DFT results

compound  space group  system  functional  result  lab value
Ti2AlB2  P63/mmc  -  r2SCAN  ρ$_{ph}$(300 K) along the best-conducting direction (r2SCAN) 11.66 uOhm cm; r2SCAN electrical resistivity anisotropy ratio (max/min) 3.53; r2SCAN electron-phonon resistivity at 77 K in the Ziman approximation 0.90 uOhm cm; relative temperature coefficient of the electron-phonon resistivity, d(ln ρ)/dT, at 300 K 0.44 % per K; Drude mean free time of electrons at 300 K from the r2SCAN functional 21.6 fs; r2SCAN plasma frequency 3.85 eV  -
tetragonal ZnNi$_4$O$_5$  I4/m, tetragonal  -  r2SCAN  calculated minimum direct band gap 2.55 eV  -
HfSb  P63/mmc  -  r2SCAN  V/N 24.8 Å³/atom  -
rhombohedral Ba$_2$PbMoO$_6$  R3, rhombohedral  -  a learned potential, harmonic, on a structure that the potential relaxed and DFT didn't  lowest Γ-point optical phonon frequency from a machine-learned potential (negative if imaginary) 52 cm-1; maximum phonon frequency at Γ from a machine-learned interatomic potential (no NAC) 766 cm-1; lowest phonon frequency at cell-doubling wavevectors from a machine-learning potential (negative if imaginary) -18 cm-1; MLIP minimum phonon frequency ω$_{min}$ (negative if imaginary, otherwise 0) -23 cm-1; MLIP maximum phonon frequency 784 cm-1  -
Sr2HgUO6  R-3m  -  HSE06  calculated minimum direct band gap 4.01 eV  -
cubic Sc$_3$ZrN$_4$  Pm-3m, cubic  -  r2SCAN  ρ$_{ph}$(300 K) along the best-conducting direction (r2SCAN) 11.79 uOhm cm; r2SCAN electrical resistivity anisotropy ratio (max/min) 1; r2SCAN electron-phonon resistivity at 77 K in the Ziman approximation 0.46 uOhm cm; r2SCAN phonon-limited TCR at 300 K 0.52 % per K; Drude transport lifetime τ$_{tr}$ at T = 300 K 16.9 fs; r2SCAN plasma frequency 4.96 eV  -
tetragonal LiBaBi$_2$Br  P4/nmm, tetragonal  -  r²SCAN+rVV10  V/N 30.6 Å³/atom  -
tetragonal ScTi$_3$As$_2$  I4mm, tetragonal  -  r²SCAN, from the optical spectrum  ω$_p$,intra 3.44 eV  -
KTaTe2  P63/mmc  temperature: 600, bands: hse06, doping: 20  Boltzmann transport with scattering in proportion to the density of states (r²SCAN's bands fitted to HSE06's, with spin-orbit coupling)  Seebeck coefficient at 600 K and an electron concentration of 10²⁰ cm⁻³ with a scattering rate proportional to the density of states -303 μV/K; Seebeck coefficient at 600 K and a hole concentration of 10²⁰ cm⁻³ (scattering rate proportional to the DOS) 92 μV/K  -
Hf2Bi  I4/mmm  -  rev-vdW-DF2  V/N 23.4 Å³/atom  -
tetragonal CsIn$_2$Sb$_2$  I4/mmm, tetragonal  -  r²SCAN+rVV10  V/N 36.9 Å³/atom  -
tetragonal Ba$_4$Nb$_{10}$O$_{25}$  I-4, tetragonal  -  r²SCAN, for the best-conducting or the mean polarisation  lowest plasmon energy for the electric field along the most conductive direction or averaged over directions 1.12 eV  -
tetragonal SrAu$_2$Al$_2$  I4/mmm, tetragonal  -  r2SCAN  ΔH$_f$ -0.70 eV atom⁻¹  -
Li4CuBeGe2  P-6m2  -  PBEsol  logarithmic average phonon frequency ω$_{log}$ 14.4 meV; λ⟨ω²⟩ 277 meV²  -
Ag2HgI4  I-4  -  HSE06 with spin-orbit coupling  fraction of the CBM spin texture along a single axis (HSE06) 50 %; CB-edge spin splitting Δ$_c$ from HSE06 1 meV; HSE06+SOC band gap 1.91 eV; HSE06 spin splitting at the valence band maximum 0.000 meV; spin-orbit split-off energy Δ$_{SO}$ (HSE06) 0.910 eV; HSE06 Rashba coefficient α$_R$ at the CBM 0.15 eV Å  Ag2HgI4 (I-4): band gap 2.45 eV (nanostructure, diffuse reflectance)
tetragonal Cs$_2$AgAuCl$_6$  I4/mmm, tetragonal  -  r²SCAN, averaged at 300 K  average hole effective mass 0.48 m_e  -
beta-ThNa2F6  -  -  r2SCAN  electronic dielectric constant 2.29; min. optical phonon freq. 53 cm-1; highest Γ-point phonon frequency including LO–TO splitting 475 cm-1; ν(Na) for oscillation in unison with its own images 190 cm-1  -
orthorhombic YIrGa  Pnma, orthorhombic  -  r2SCAN  ΔH$_f$ -0.94 eV atom⁻¹  -
tetragonal Sc$_3$Ru  I-42m, tetragonal  -  r2SCAN  majority-minus-minority spin polarisation of the current -26 %; minimum plasma energy ħω_p over all directions 1.50 eV; largest plasma energy ħω_p along any direction 1.93 eV; ρ × λ 32.4 10⁻¹⁶ Ω m²; ρλ along the best axis 27.3 10⁻¹⁶ Ω m²; highest ρλ among the transport axes 35.7 10⁻¹⁶ Ω m²  -
hexagonal ScCuSi  P6$_3$/mmc, hexagonal  -  r2SCAN  V/N 15.9 Å³/atom  -
orthorhombic In$_3$AsTe$_3$  Amm2, orthorhombic  -  HSE06  total magnetic moment per atom 0.00 μ_B/atom  -
tetragonal LiCd$_2$SbI$_2$  I-4m2, tetragonal  -  r²SCAN+rVV10  crystal density 4.78 g cm⁻³; energy relative to competing phases 38 meV atom⁻¹; cohesive energy 2.29 eV atom⁻¹  -
Y2NbRu3  P4/mmm  -  PBEsol  logarithmic average phonon frequency ω$_{log}$ 15.6 meV; λ⟨ω²⟩ 43 meV²  -
CsCl-type TlI  Pm-3m, cubic  -  G0W0 from r²SCAN (with r²SCAN's spin-orbit coupling added)  calculated G0W0+SOC direct band gap 2.82 eV; calculated offset of the smallest direct gap above the band gap in G0W0 with SOC 0.84 eV  -
hexagonal SrPd$_3$Tl$_2$  P6mm, hexagonal  -  phonons alone in r²SCAN, at 300 K  mean free path of conduction electrons at 300 K with the r2SCAN meta-GGA 22.4 nm  -
monoclinic Be$_2$Ga$_2$O$_5$  P2$_1$, monoclinic  -  r2SCAN  calculated minimum direct band gap 4.41 eV  -
Mn3As2  Pn-3m  -  r²SCAN+rVV10  conduction-band effective mass 1.05 m_e  -
MgAgAs-type TiPtGe  -  temperature: 300  Boltzmann equation in PET-MAD (on a structure that the potential relaxed and DFT didn't)  Λ$_{50}$ at 300 K (phonon BTE, MLIP) 279.3 nm  -
tetragonal HfZr$_2$Au  P4$_2$/mmc, tetragonal  -  PBEsol  ρ(300 K) 47.8 uOhm cm  -
ZrPb  Fm-3m  -  r²SCAN+rVV10  crystal density 9.62 g cm⁻³; cohesive energy 4.75 eV atom⁻¹; DOS at the Fermi level 0.25 per eV per atom  -
trigonal Li$_3$ScP$_2$  P-3m1, trigonal  -  r2SCAN  crystal density 2.41 g cm⁻³; energy relative to competing phases 30 meV atom⁻¹; cohesive energy 3.66 eV atom⁻¹  -
Na6H2TeS  Fm-3m  -  r2SCAN  V/N 19.1 Å³/atom  -